First-principles data

1. trigonal InGa3Al2N6 [No. 156], neutral vacancy on the N sublattice (V_N) (site 4 of 6), periodic cell with 36 atoms: DFT-r2SCAN mean outward shift of the defect site's first shell of neighbours -0.015 Å, largest shift of a host atom 0.038 Å
2. TaWSi [Pnma], neutral W vacancy, 24-atom cell: DFT-r2SCAN density of states within about 0.4 eV of the Fermi level 0.458 states/eV per atom
3. monoclinic Y2CrMnO6 [No. 14]: DFT-PBEsol (remark: not the ground state) largest spin moment on one atom 3.299 μB
4. Na2MgAlF7 [Imma], Cl substituting for F (next to 1 Al), 1 in 28: SevenNet-0 (machine-learned potential) substitution energy 2.38 eV
5. rhombohedral ordered Cd0.5Zn0.5Se [No. 160], neutral Cd-on-Zn antisite (Cd_Zn) (site 1 of 2), periodic cell with 32 atoms: r2SCANh computed widest gap near the Fermi level 1.756 eV, computed gap between filled and empty levels 1.756 eV; vs measured: undoped Cd0.5Zn0.5Se (alloy, F-43m): band gap 2.1 eV (experimental value quoted from Adachi's 2009 compilation)
6. SiAs2, free-standing 2D crystal: DFT-PBEsol ionization energy 5.13 eV
7. BaYb2NiO5, (100) thin film, approximately 7 Å thick, with Mn on the outermost Ni sites: DFT-PBEsol (remark: doubtful) density of states within about 0.2 eV of the Fermi level 2.062 states/eV per atom, spin polarisation near the Fermi level -97.11 %, largest spin moment on one atom 2.631 μB
8. MgRh2Al [P4/mmm], Cd substituting for Mg, 1 in 8: MS-B86bl (remark: doubtful: it includes the strain energy of another functional's geometry) substitution energy 0.88 eV
9. monoclinic Sc5TiAs6(010) [No. 12], 5.7 Å thick film: r2SCAN+SOC (remark: doubtful: it includes the strain energy of another functional's geometry) surface energy 1.51 J/m2
10. cubic SnSO [No. 198]: TPSS (remark: doubtful) extinction coefficient at 589 nm 0.529
11. monoclinic Cd2Zn4S3Se3 [No. 6], neutral vacancy on the Zn sublattice (V_Zn) (site 2 of 4), supercell size: 24 atoms, reference: pure elements: SevenNet-l3i5 (machine-learned potential) defect formation energy 3.24 eV
12. tetragonal TiS2 [No. 141], Mn incorporated on the Ti sublattice (Mn_Ti), 1-in-8 replacement: PBEsol+DMFT largest lasting moment of a d shell in the paramagnet 3.073 μB, largest instantaneous moment of a d shell 3.321 μB
13. Sc6WSb2 [P31m]: AM05 computed gap between filled and empty levels 0.000 eV
14. trigonal SrFeRuO6 [No. 149]: r2SCAN+rVV10 net moment 0.67 μB/atom
15. orthorhombic CaCu2O3 [No. 59], N incorporated on the O sublattice (N_O) (4-fold site), 1-in-24 replacement: r2SCAN+D3(BJ) substitution energy 4.06 eV
16. rhombohedral MgLaPd4In2(11-20) [No. 166], 4.5 Å thick film: DFT-PBEsol work function 3.39 eV